formula	space group	system	method	remark	result	measured
Fe4Co	Fmmm	-	DFT-PBEsol	doubtful	electronic density of states near the Fermi level (within about 0.2 eV) 1.002 states/eV per atom	-
AuAg12In3	Pmmm, No. 47	-	DFT-r2SCAN	-	cell volume per atom 18 Å³ per atom	-
NbOS	Cmmm, No. 65	-	DFT-PBEsol	-	ρ_calc 5.150 g cm⁻³; mean nearest-neighbor separation 2.170 Å; a-axis length 6.706 Å; cell length b 8.549 Å; length of lattice vector c 3.171 Å; average distance from the S site to its 3 nearest neighbors 2.429 Å	-
cubic perovskite TlGeI3	-	-	DFT-PBEsol	-	cell volume per atom 38 Å³ per atom	-
In3AlGa2P6	P31m	+1% biaxial strain in the (0001) plane	HSE06@PBE	-	theoretical direct gap E_g,dir 1.658 eV	-
SrZrPd2Bi2	R3m, No. 160	uniaxially strained by -1% along [1-100]	DFT-PBEsol	-	strain energy per atom 0.749 meV atom⁻¹; applied uniaxial stress (σ > 0 for tension) -0.894 GPa	-
AgAl	R-3m, No. 166	-	LAK	-	cell volume per atom 17 Å³ per atom	-
ordered Si2.5Sn0.5C2	R3m, No. 160	-	DFT-PBEsol	-	a-axis length 3.349 Å; length of lattice vector c 42.76 Å; ρ_calc 3.684 g cm⁻³; mean nearest-neighbor separation 1.911 Å; minimum first-shell distance around Sn 2.128 Å; longest Sn–neighbour distance in the first coordination sphere 2.128 Å	-
Mg2Sb3AsO12	Cmm2	-	DFT-PBEsol	without LO-TO splitting	highest optical phonon frequency at Γ 776 cm⁻¹	-
Zn4GeSiO8	I-4, No. 82	-	DFT (LDA)	-	theoretical bandgap 2.3 eV	-
HfZrVRe3	P6_3mc, No. 186	-1.5% equibiaxial strain in (0001)	DFT-PBEsol	-	electronic density of states near the Fermi level (within about 0.4 eV) 0.800 states/eV per atom; strain energy per atom 10.74 meV atom⁻¹; average in-plane stress (σ_xx + σ_yy)/2 (tensile > 0) -7.034 GPa	-
Pb2ZrNbO6	P4mm, No. 99	-	DFT-PBEsol	-	cell volume per atom 14 Å³ per atom	-
YCo3B2	P6/mmm, No. 191	-	DFT-PBEsol	-	ρ_calc 7.563 g cm⁻³; mean nearest-neighbor separation 2.195 Å; a-axis length 4.949 Å; length of lattice vector c 2.975 Å; average distance from the Y site to its 20 nearest neighbors 2.887 Å	a = 5.031, c = 3.036 Å (polycrystal, powder XRD)
ZrAl2Sn	Pmm2, No. 25	uniaxially strained by +2% along [100]	DFT-PBE	doubtful	avg. Fermi velocity v_F 4.703 10⁵ m/s	-
MgFeV2O6	P1	-	PBE+U	-	cell volume per atom 10 Å³ per atom	-
PdSe2O5	C2/c, No. 15	(010) plane strained biaxially by -3%, remaining dimensions unchanged	DFT (LDA)	-	strain energy per atom 9.223 meV atom⁻¹; average in-plane stress (σ_xx + σ_yy)/2 (tensile > 0) -4.436 GPa	-